Task: estimate the LDA result for Ti2SiGe (space group C2/m).
Answer: electronic DOS in a window of about ±0.2 eV centered on the Fermi energy 0.621 states/eV per atom and avg. Fermi velocity v<sub>F</sub> 3.461 10⁵ m/s

Q: What does PBE give for Li2AuSn (space group F-43m)?
A: The electronic DOS in a window of about ±0.2 eV centered on the Fermi energy is 0.250 states/eV per atom and the avg. Fermi velocity v<sub>F</sub> is 10.55 10⁵ m/s.

Q: What does optB88-vdW give for VSnS<sub>4</sub> (space group P-3m1, no. 164) (ε = +1% along [1-100], all other strain components zero)?
A: The electronic DOS in a window of about ±0.2 eV centered on the Fermi energy is 0.345 states/eV per atom, the spin polarization around the Fermi energy is 89.53 % and the largest single-site spin moment (m<sub>max</sub>) is 1.217 μB.

Q: What does LDA give for FeCo2NiB4 (space group Pm) (remark: doubtful)?
A: The electronic DOS in a window of about ±0.2 eV centered on the Fermi energy is 0.211 states/eV per atom.

Task: estimate the PBE+D3(BJ) result for CuGaF2Cl2 (space group P4mm) (remark: doubtful).
Answer: electronic DOS in a window of about ±0.2 eV centered on the Fermi energy 0.318 states/eV per atom

Task: estimate the GFN1-xTB (tight binding) result for CuBr<sub>2</sub> (space group P4/mmm, no. 123).
Answer: electronic DOS in a window of about ±0.2 eV centered on the Fermi energy 0.508 states/eV per atom, avg. Fermi velocity v<sub>F</sub> 4.090 10⁵ m/s, c<sub>11</sub> 149.6 GPa, c<sub>12</sub> 44.98 GPa, c<sub>13</sub> 2.05 GPa and c<sub>33</sub> 20.51 GPa

Task: estimate the WC result for L10 FePt (space group P4/mmm, no. 123).
Answer: electronic DOS in a window of about ±0.2 eV centered on the Fermi energy 0.638 states/eV per atom, avg. Fermi velocity v<sub>F</sub> 5.098 10⁵ m/s, spin polarization around the Fermi energy -33.38 % and largest single-site spin moment (m<sub>max</sub>) 2.883 μB
Experiment gives FePt (P4/mmm) an ordered moment of 2.8 μB (for Fe, by neutron diffraction, on a bulk sample).

Task: estimate the LDA result for Zr<sub>6</sub>NiTe<sub>2</sub> (space group P-62m, no. 189) (biaxially strained by +1.2% in the (0001) plane).
Answer: electronic DOS in a window of about ±0.2 eV centered on the Fermi energy 0.634 states/eV per atom

Q: What does optB86b-vdW give for TiNbCu<sub>2</sub> (space group Pmm2, no. 25)?
A: The electronic DOS in a window of about ±0.2 eV centered on the Fermi energy is 0.730 states/eV per atom and the avg. Fermi velocity v<sub>F</sub> is 3.810 10⁵ m/s.

Q: What does vdW-DF-cx give for Ti<sub>3</sub>Se<sub>4</sub> (space group C2/m, no. 12) (under +3% shear between [001] and [010])?
A: The electronic DOS in a window of about ±0.2 eV centered on the Fermi energy is 0.925 states/eV per atom, the spin polarization around the Fermi energy is 33.62 % and the largest single-site spin moment (m<sub>max</sub>) is 0.743 μB.

Task: estimate the LDA result for As (space group Cmce, no. 64) (1 GPa).
Answer: electronic DOS in a window of about ±0.2 eV centered on the Fermi energy 0.107 states/eV per atom

Q: What does RPBE give for NiSi2 (space group Fm-3m) (at 1.5 GPa)?
A: The electronic DOS in a window of about ±0.2 eV centered on the Fermi energy is 0.300 states/eV per atom and the avg. Fermi velocity v<sub>F</sub> is 6.826 10⁵ m/s.

Q: What does LDA (VWN) give for ZrTi<sub>2</sub>N<sub>3</sub> (space group I4/mmm, no. 139) (biaxially strained by -2% in the (001) plane)?
A: The electronic DOS in a window of about ±0.2 eV centered on the Fermi energy is 0.373 states/eV per atom.

Task: estimate the r²SCAN result for Fe<sub>5</sub>Co<sub>2</sub>PtNi<sub>2</sub> (space group P4/mmm, no. 123) (6 GPa).
Answer: electronic DOS in a window of about ±0.2 eV centered on the Fermi energy 0.939 states/eV per atom, spin polarization around the Fermi energy -71.14 % and largest single-site spin moment (m<sub>max</sub>) 3.137 μB

Q: What does SCAN give for ordered IrGe<sub>0.25</sub>Si<sub>0.75</sub> (space group R3, no. 146) (using the Co<sub>4</sub>GeSi<sub>3</sub> cell parameters) (remark: doubtful)?
A: The electronic DOS in a window of about ±0.2 eV centered on the Fermi energy is 0.067 states/eV per atom.

Q: What does r²SCAN give for AuYO<sub>2</sub> (space group P4mm, no. 99) (remark: doubtful)?
A: The electronic DOS in a window of about ±0.2 eV centered on the Fermi energy is 0.262 states/eV per atom.